r²SCAN gives Hf2InC [#166] an ab-plane electron-phonon resistivity at 300 K of 9.158 μΩ·cm, a c-axis resistivity due to electron-phonon scattering at 300 K of 44.28 μΩ·cm, a λe-ph of 0.192 and an electronic mean free path ℓ at 300 K of 16.42 nm. When Hf2InC (P63/mmc) is measured, the resistivity is 20 μΩ cm (polycrystal, 295 K) and the resistivity is 19 μΩ cm (300 K).

GGA-PBEsol predicts that CaSc2Pt3 [#123] has an ab-plane electron-phonon resistivity at 300 K of 9.126 μΩ·cm, a c-axis resistivity due to electron-phonon scattering at 300 K of 9.440 μΩ·cm, a λe-ph of 0.287 and an electronic mean free path ℓ at 300 K of 11.37 nm.

GGA-PBEsol predicts that ZnZr3 [#194] (remark: doubtful) has an ab-plane electron-phonon resistivity at 300 K of 114.0 μΩ·cm, a c-axis resistivity due to electron-phonon scattering at 300 K of 119.8 μΩ·cm, a λe-ph of 1.133 and an electronic mean free path ℓ at 300 K of 1.083 nm.

r²SCAN gives CaSc2Au3 [#123] an ab-plane electron-phonon resistivity at 300 K of 18.29 μΩ·cm, a c-axis resistivity due to electron-phonon scattering at 300 K of 44.91 μΩ·cm, a λe-ph of 0.454 and an electronic mean free path ℓ at 300 K of 5.948 nm.

r²SCAN predicts that Ni5InTe [P4/mmm] has an ab-plane electron-phonon resistivity at 300 K of 24.18 μΩ·cm, a c-axis resistivity due to electron-phonon scattering at 300 K of 17.05 μΩ·cm, a λe-ph of 0.221 and an electronic mean free path ℓ at 300 K of 7.403 nm.

r²SCAN gives Ta5ZrCN2 [P3m1] an ab-plane electron-phonon resistivity at 300 K of 25.27 μΩ·cm, a c-axis resistivity due to electron-phonon scattering at 300 K of 15.49 μΩ·cm, a λe-ph of 0.409 and an electronic mean free path ℓ at 300 K of 7.696 nm.

r²SCAN gives ZrIn2Al [#139] (at the lattice parameters of ZrIn2Ga) an ab-plane electron-phonon resistivity at 300 K of 10.58 μΩ·cm, a c-axis resistivity due to electron-phonon scattering at 300 K of 11.70 μΩ·cm, a λe-ph of 0.203 and an electronic mean free path ℓ at 300 K of 17.26 nm.

GGA-PBEsol gives AuAg [#166] an ab-plane electron-phonon resistivity at 300 K of 2.239 μΩ·cm, a c-axis resistivity due to electron-phonon scattering at 300 K of 2.353 μΩ·cm, a λe-ph of 0.154 and an electronic mean free path ℓ at 300 K of 39.25 nm.

r²SCAN predicts that Cu3Sn [#139] has an ab-plane electron-phonon resistivity at 300 K of 5.452 μΩ·cm, a c-axis resistivity due to electron-phonon scattering at 300 K of 6.252 μΩ·cm, a λe-ph of 0.278 and an electronic mean free path ℓ at 300 K of 18.13 nm. When Cu3Sn (phase not stated) is measured, the resistivity is 8.93 μΩ cm (298 K). When Cu3Sn (ε, orthorhombic, Cmcm) is measured, the resistivity is 8.8 μΩ cm.

GGA-PBEsol predicts that Ti2As [P-62m] (remark: doubtful) has an ab-plane electron-phonon resistivity at 300 K of 205.1 μΩ·cm, a c-axis resistivity due to electron-phonon scattering at 300 K of 288.5 μΩ·cm, a λe-ph of 1.053 and an electronic mean free path ℓ at 300 K of 1.468 nm.

r²SCAN predicts that SrAu2ZnSn [#119] has an ab-plane electron-phonon resistivity at 300 K of 27.15 μΩ·cm, a c-axis resistivity due to electron-phonon scattering at 300 K of 42.26 μΩ·cm, a λe-ph of 0.730 and an electronic mean free path ℓ at 300 K of 4.941 nm.

r²SCAN predicts that NbPt3 [#139] has an ab-plane electron-phonon resistivity at 300 K of 17.18 μΩ·cm, a c-axis resistivity due to electron-phonon scattering at 300 K of 15.00 μΩ·cm, a λe-ph of 0.316 and an electronic mean free path ℓ at 300 K of 8.601 nm.

r²SCAN gives LaPd2Al3 [#191] an ab-plane electron-phonon resistivity at 300 K of 16.38 μΩ·cm, a c-axis resistivity due to electron-phonon scattering at 300 K of 14.28 μΩ·cm, a λe-ph of 0.432 and an electronic mean free path ℓ at 300 K of 9.086 nm.

r²SCAN gives Ba2Mg3Al [R-3m] an ab-plane electron-phonon resistivity at 300 K of 71.32 μΩ·cm, a c-axis resistivity due to electron-phonon scattering at 300 K of 54.47 μΩ·cm, a λe-ph of 0.617 and an electronic mean free path ℓ at 300 K of 3.430 nm.

GGA-PBEsol gives YZnP [#187] (remark: doubtful) an ab-plane electron-phonon resistivity at 300 K of 41.25 μΩ·cm, a c-axis resistivity due to electron-phonon scattering at 300 K of 52.31 μΩ·cm, a λe-ph of 0.174 and an electronic mean free path ℓ at 300 K of 18.57 nm.

r²SCAN gives NbRu4Zn2Ge [#123] an ab-plane electron-phonon resistivity at 300 K of 18.33 μΩ·cm, a c-axis resistivity due to electron-phonon scattering at 300 K of 20.01 μΩ·cm, a λe-ph of 0.356 and an electronic mean free path ℓ at 300 K of 5.702 nm.

r²SCAN predicts that Rh4SiP [R-3m] has an ab-plane electron-phonon resistivity at 300 K of 6.574 μΩ·cm, a c-axis resistivity due to electron-phonon scattering at 300 K of 5.976 μΩ·cm, a λe-ph of 0.314 and an electronic mean free path ℓ at 300 K of 12.94 nm.

r²SCAN predicts that IrCu4Al3 [#156] has an ab-plane electron-phonon resistivity at 300 K of 13.72 μΩ·cm, a c-axis resistivity due to electron-phonon scattering at 300 K of 16.35 μΩ·cm, a λe-ph of 0.324 and an electronic mean free path ℓ at 300 K of 10.02 nm.

r²SCAN gives VTa2 [#139] an ab-plane electron-phonon resistivity at 300 K of 23.44 μΩ·cm, a c-axis resistivity due to electron-phonon scattering at 300 K of 36.43 μΩ·cm, a λe-ph of 1.214 and an electronic mean free path ℓ at 300 K of 2.029 nm.

GGA-PBEsol gives NbPt [P4/nmm] (on the lattice of WPt) an ab-plane electron-phonon resistivity at 300 K of 9.629 μΩ·cm, a c-axis resistivity due to electron-phonon scattering at 300 K of 15.84 μΩ·cm, a λe-ph of 0.347 and an electronic mean free path ℓ at 300 K of 9.476 nm.

r²SCAN gives NbVMo [#156] an ab-plane electron-phonon resistivity at 300 K of 14.02 μΩ·cm, a c-axis resistivity due to electron-phonon scattering at 300 K of 14.57 μΩ·cm, a λe-ph of 0.598 and an electronic mean free path ℓ at 300 K of 4.652 nm.

r²SCAN gives Co2AgSi2 [#127] (at the lattice parameters of Co2CuSi2) an ab-plane electron-phonon resistivity at 300 K of 10.38 μΩ·cm, a c-axis resistivity due to electron-phonon scattering at 300 K of 9.998 μΩ·cm, a λe-ph of 0.105 and an electronic mean free path ℓ at 300 K of 21.68 nm.

GGA-PBEsol predicts that HfZnAl2 [#123] has an ab-plane electron-phonon resistivity at 300 K of 6.760 μΩ·cm, a c-axis resistivity due to electron-phonon scattering at 300 K of 5.613 μΩ·cm, a λe-ph of 0.182 and an electronic mean free path ℓ at 300 K of 23.09 nm.

r²SCAN gives HfTiNbPd [P4mm] an ab-plane electron-phonon resistivity at 300 K of 21.80 μΩ·cm, a c-axis resistivity due to electron-phonon scattering at 300 K of 40.32 μΩ·cm, a λe-ph of 0.581 and an electronic mean free path ℓ at 300 K of 3.980 nm.